First-principles data

We ran DFT (PBEsol) on MgScGaO4 (Imma) and found that its mass density is 4.308 g/cc, its mean nearest-neighbour (NN) spacing is 2.007 Å, its unit cell dimension a is 5.996 Å, its b lattice parameter is 6.124 Å, its c-axis lattice parameter is 8.525 Å and its average Sc-site bond length (6 nearest neighbors) is 2.092 Å.
We ran DFT (PBEsol) on TaVO5 (P2/m) and found that its mean atomic volume is 16 Å^3/atom. As measured, TaVO5 (Pnma) has a volume of 16.19 Å³/atom (diffraction).
When Zn4Sn2SiGeN8 (P1) (-3% biaxial strain in the (001) plane) is calculated with PW91, the direction-averaged hole mass mh (harmonic mean) is 0.490 m0.
When ordered Ge0.5Si2.5N4 (I-4) (+4.5% (100) biaxial strain) is calculated with optB88-vdW (remark: doubtful), the direction-averaged hole mass mh (harmonic mean) is 1.391 m0.
When Ge5Si9 (R3m) is calculated with MACE-MPA-0 (machine-learned potential), the bulk modulus K is 80 GPa.
When PtNiAl3 (P3m1) (+2% biaxial strain in the (0001) plane) is calculated with DFT (PBE), the unit cell dimension a is 4.234 Å, the c-axis lattice parameter is 5.029 Å, the mass density is 7.119 g/cc, the mean nearest-neighbour (NN) spacing is 2.489 Å, the shortest Pt–neighbor distance in the first coordination shell is 2.498 Å and the first-shell Pt bond distance (max.) is 2.887 Å.
When ScZnInO4 (R3m) (+1.5% (0001) biaxial strain) is calculated with DFT (PBEsol), the mean atomic volume is 13 Å^3/atom.
When CsGaO2 (Fd-3m) (at 10 GPa) is calculated with DFT (PBEsol), the mean atomic volume is 17 Å^3/atom.
When SrNiBO4 (Ccc2) is calculated with PBE+U, the maximum site-projected spin moment is 2.060 μ_B.
We ran DFT (PBEsol) on Sr2HfPbO6 (Pmm2) (remark: doubtful) and found that its direction-averaged hole mass mh (harmonic mean) is 1.287 m0.
When GaAlBN3 (Cm) is calculated with rev-vdW-DF2, the mean atomic volume is 12 Å^3/atom.
When PdNi3SiGe3 (Pm) is calculated with DFT (PBE), the electronic density of states near the Fermi level (within about 0.2 eV) is 0.282 states/eV per atom.
When InGaNAs (R3m) (under uniaxial strain of +3% in the [11-20] direction) is calculated with PBE+D3(BJ), the electronic density of states near the Fermi level (within about 0.2 eV) is 0.284 states/eV per atom.
We ran DFT (PBE) on MgCdZn4O6 (P2/m) (-1.6% (001) biaxial strain) and found that its mean atomic volume is 10 Å^3/atom.
We ran vdW-DF-cx on AlBP2 (P-6m2) and found that its mean atomic volume is 23 Å^3/atom.
We ran DFT (LDA) on ordered Cd0.5Zn0.5S0.5Se0.5 (P3m1) (constrained to the MgZnSSe lattice) and found that its electron effective mass is 0.11 m0.